In the lab, HgTe (F-43m) shows a volume of 33.85 Å³/atom (diffraction). Within HSE12, wurtzite mercury(II) telluride is found to have an atomic volume of 35 Å3/atom.
In experiments on RuSb (Pnma), the volume is 18.15 Å³/atom (diffraction). RuSb [Pnma] was studied in SevenNet-0 (machine-learned potential), where its atomic volume equals 19 Å3/atom.
Measurements on Ba3SnO (Pm-3m) find a volume of 32.34 Å³/atom (diffraction). Within PBEsol+D3, antiperovskite Ba₃SnO [#221] is found to have an atomic volume of 31 Å3/atom.
Within DFT-r2SCAN, ordered Cs₀.₅Rb₀.₅AgCdSe₂ [#115] (SL with (m, n) = (1, 1)) is found to have an atomic volume of 29 Å3/atom.
CuNi [#187] (SL with (m, n) = (3, 3)) was studied in SOGGA, where its atomic volume equals 11 Å3/atom.
Within MACE-MPA-0 (machine-learned potential), PtRhCo₈ [#83] (SL with (m, n) = (1, 1)) is found to have an atomic volume of 12 Å3/atom.
In experiments on LaC2 (I4/mmm), the volume is 16.95 Å³/atom (diffraction). tetragonal lanthanum carbide was studied in DFT-PBEsol, where its atomic volume equals 16 Å3/atom.
Within PET-OMat-S (machine-learned potential), Ta₂Pd [#129] is found to have an atomic volume of 17 Å3/atom.
In experiments on Ga (Cmcm), the volume is 18.68 Å³/atom (257 K, diffraction). Ga (elemental gallium) [#63] was studied in DFT-r2SCAN, where its atomic volume equals 18 Å3/atom.
NiAgIn₄ [#127] (SL with (m, n) = (2, 2)) was studied in DFT-r2SCAN, where its atomic volume equals 20 Å3/atom.
Mo₆RhGa [#200] was studied in DFT-PBEsol, where its atomic volume equals 15 Å3/atom.
Within DFT-r2SCAN, Ti₂Rh [#139] is found to have an atomic volume of 15 Å3/atom.
Within DFT-r2SCAN, Lu₂SbBi [#166] is found to have an atomic volume of 29 Å3/atom.
Fe₂CuCo₂NiCdGa [#115] (SL with (m, n) = (2, 2)) was studied in SevenNet-l3i5 (machine-learned potential), where its atomic volume equals 13 Å3/atom.
Within DFT-r2SCAN, CaCoRuSiGe [#99] (SL with (m, n) = (2, 2)) is found to have an atomic volume of 16 Å3/atom.
MnPtSe₄ [#12] was studied in rev-vdW-DF2, where its atomic volume equals 20 Å3/atom.